At the r²SCAN+rVV10 level, Ge₂P₂Se₆ [R-3, No. 148] shows a magnetic moment of 0.00 μB per atom.
According to r2SCAN, In₄Sn [R3m, No. 160] (wavelength: 633, thickness: 10) has a least plasma energy over polarisations of 8.21 eV, a ratio of the second-greatest to the greatest of the three principal plasma energies of 1, a reflectance at 633 nm of 88 %, a plasmonic quality −ε1/ε2 at 633 nm of 2.01, a lightness L* of 96 and a redness a* of -1.
According to r2SCAN, MnAgAs [P4/nmm, No. 129] has a magnetic moment of 0.00 μB per atom.
According to r2SCAN, Sc₂Os₃Si [P6₃/mmc, No. 194] has a formation energy of -0.55 eV per atom.
At the r²SCAN+D4 level, HI₃O₈ [P2₁/c, No. 14] shows a field gradient Vzz at I of -58.23 10²¹ V/m², an asymmetry η of the gradient at I of 0.48 and a frequency of ¹²⁷I's highest NQR line of 278.8 MHz.
According to r2SCAN, LiRh₂P₂ [P-4m2, No. 115] has a magnetic moment of 0.00 μB per atom.
According to r²SCAN+rVV10, AuPH2 [I-42d] has a formation energy of -0.02 eV per atom.
At the HSE06+D3 level, SnICl [P2₁/c, No. 14] shows a volume of 30.0 Å³ per atom.
At the r²SCAN+rVV10 level, CsCuTe [P6₃/mmc, No. 194] shows a static dielectric constant of 8.9.
According to r²SCAN+rVV10, NaAlTe2 [Fdd2] has a formation energy of -0.81 eV per atom.
According to r2SCAN, Ac₂GeF₂ [P-3m1, No. 164] has a calculated band gap of 0.60 eV.
According to HSE06, Cs₂Ti₆O₁₃ [C2/m, No. 12] has a formation energy of -3.02 eV per atom.
According to r2SCAN, Cs₂SnBiAs [C2/m, No. 12] has an electronic permittivity by r2SCAN of 6.78.
At the r²SCAN+U, averaged at 300 K level, ilmenite-type manganese metastannate shows a mean hole mass of 3.83 mₑ.
According to r²SCAN+rVV10, ordered Cs₂Sn₀.₅Si₀.₅P₂ [I222, No. 23] has a density of 3.87 g/cm³, an energy above competing phases of 17 meV/atom and a cohesive energy of 3.13 eV/atom.
In the lab, Zn2GeO4 (R-3) shows a highest zone-centre phonon of 802 cm⁻¹ (micro-Raman). At the r2SCAN level, zinc germanate [I-42m, No. 121] (remark: without LO-TO splitting) shows a highest zone-center phonon of 757 cm⁻¹.